Computed values

In experiments on InBO3 (R-3c), the bulk modulus is 158 GPa (synchrotron powder XRD in a diamond anvil cell at room temperature). calcite-type indium(III) borate was studied in r2SCAN+rVV10, where its bulk modulus equals 179 GPa.